DFT results

Task: estimate the r²SCAN result for Sn7Ge7Si2 (P3m1).
Answer: V/N 27.6 Å³/atom

Q: What does MACE-MPA-0 (machine-learned potential) give for Hg2Zn2SeTe3 (P-4m2)?
A: The G_Hill is 16.54 GPa, the Young's modulus E in the Hill approximation is 43.79 GPa, the elastic constant C11 is 68.33 GPa, the elastic constant C12 is 21.20 GPa, the elastic constant C13 is 35.20 GPa and the elastic constant C33 is 53.61 GPa.

Q: What does r²SCAN give for K2MgZrSe3S (C2/m) (ordered C2/m structure with 44% unlike-atom pairs)?
A: The formation energy per atom is -1.59 eV atom⁻¹.

Task: estimate the r²SCAN result for WO3 (Pbcn) (-2% biaxial strain in the (001) plane) (remark: doubtful).
Answer: m_h* (harmonic average over directions) 2.204 mₑ

Q: What does HSE06 give for LaRhIn4Si2 (P4/mmm)?
A: The V/N is 22.1 Å³/atom.

Task: estimate the BEEF-vdW result for MnS6F2 (C2/m) (in the ferromagnetic phase).
Answer: net magnetic moment μ 0.56 μB/atom

Q: What does PBEsol give for Ti2Pt2In (P4/mbm)?
A: The density of states N(E) averaged over approximately E_F ± 0.2 eV is 0.815 states/eV per atom.

Q: What does PBEsol give for Pd5AuBi4 (Immm)?
A: The density of states N(E) averaged over approximately E_F ± 0.2 eV is 0.453 states/eV per atom.

Q: What does r2SCAN+rVV10 give for Ti4S3SeTe4 (P3m1) (same cell size and shape as Mo4S3SeTe4)?
A: The spin polarisation of the electronic states near the Fermi level is 18.90 % and the largest atomic spin magnetic moment is 0.673 μB.

Q: What does CAM-B3LYP give for MgV2O2F8 (C2/m) ((001) plane strained biaxially by -1%)?
A: The calculated lowest direct bandgap is 8.860 eV.

Task: estimate the vdW-DF-cx result for Ti4PtNiAl6 (Imm2) (remark: doubtful: it includes the strain energy of another functional's geometry).
Answer: formation energy per atom -0.54 eV atom⁻¹

Task: estimate the rVV10 result for C10H24P2O4 (C2/m) (+1% uniaxial strain along [001]).
Answer: lattice parameter a 12.27 Å, cell parameter along the b axis 8.590 Å, unit-cell parameter c 8.081 Å, mass density 1.203 g/cm^3, mean distance to the closest neighbouring atom 1.213 Å and d_min(O–first shell) 1.270 Å

Task: estimate the mTASK result for MoSn3Se8 (P3m1) (remark: doubtful).
Answer: density of states N(E) averaged over approximately E_F ± 0.4 eV 0.213 states/eV per atom

Task: estimate the r²SCAN result for Pd2PtFe5 (Cmmm).
Answer: net magnetic moment μ 2.02 μB/atom

Q: What does r²SCAN give for Ca2Nb2O7 (C2/m)?
A: The V/N is 16.1 Å³/atom.
When Ca2Nb2O7 (Pna21) is measured, the volume is 12.73 Å³/atom (293 K, diffraction).

Task: estimate the r²SCAN result for L12 VPt3 (at 3 GPa).
Answer: V/N 14.8 Å³/atom
In experiments on VPt3 (Pm-3m) at ambient pressure, the volume is 14.49 Å³/atom (diffraction).

Task: estimate the r²SCAN result for MgBi4O8 (P-1).
Answer: V/N 15.2 Å³/atom

Q: What does HSE06 give for GeTi2C2Sn (I-4m2)?
A: The formation energy per atom is 0.38 eV atom⁻¹.

Task: estimate the HSE06 result for In4AlP4As (R3m) ((11-20) plane strained biaxially by -2%).
Answer: V/N 24.4 Å³/atom

Task: estimate the PBEsol result for CuAgSc2S3Te (Cm) (same cell size and shape as CuAgAl2S3Te).
Answer: m_h* (harmonic average over directions) 0.731 mₑ

Q: What does PBEsol give for Hg4Zn3Te7 (R3m) (ordered R3m structure with 14% unlike-atom pairs)?
A: The energy per atom referenced to the R3m-ordered phase with 29% unlike pairs is 0.058 meV/atom.

Task: estimate the LDA result for hexagonal La2O3 (P-3m1) (-1% biaxial strain in the (11-20) plane).
Answer: V/N 15.7 Å³/atom
When unstrained La2O3 (Ia-3) is measured, the volume is 18.62 Å³/atom (diffraction).

Task: estimate the optPBE-vdW result for Si4CSn2Ge (P1) (Cm order with 67% unlike pairs).
Answer: density of states N(E) averaged over approximately E_F ± 0.4 eV 0.189 states/eV per atom

Q: What does PBEsol give for Cd4AgAl3 (P4/mmm)?
A: The density of states N(E) averaged over approximately E_F ± 0.2 eV is 0.360 states/eV per atom.

Q: What does PBEsol give for Al5B2P2As5 (R3m) ((0001) plane strained biaxially by +1%)?
A: The calculated VBM–CBM gap is 0.28 eV.

Task: estimate the r²SCAN result for Fe3Co3Pt2 (Fmmm) (-2.25% biaxial strain in (010), no Poisson relaxation) (remark: doubtful: it relaxed to a cell whose proportions differ from the given one's by over 8%).
Answer: net magnetic moment μ 1.93 μB/atom

Task: estimate the PBEsol result for Sc3Pb7 (Cmmm).
Answer: elastic-constant Debye temperature T_D 163.5 K

Task: estimate the r2SCAN+rVV10 result for Ba2Pd2TeSeO12 (C2) (same cell size and shape as Ca2Pd2TeSeO12).
Answer: m_e* 1.49 mₑ

Q: What does r²SCAN give for LaRhH6 (R-3m)?
A: The m_h* (harmonic average over directions) is 0.428 mₑ, the G_Hill is 44.68 GPa, the Young's modulus E in the Hill approximation is 110.6 GPa, the elastic constant C11 is 146.5 GPa and the elastic constant C12 is 39.73 GPa.

Task: estimate the PET-MAD-S 1.6 (machine-learned potential) result for wolframite-type ScTaO4 (P2/c) (+1.2% strain applied along the [010] axis).
Answer: V/N 11.7 Å³/atom

Task: estimate the PBE0 result for SiO2 (C2/m).
Answer: calculated VBM–CBM gap 8.88 eV
When SiO2 (phase not stated) is measured, the band gap is 9.0 eV (300 K).

Task: estimate the r²SCAN result for Na2PtC6N6 (P-31m).
Answer: m_e* 3.40 mₑ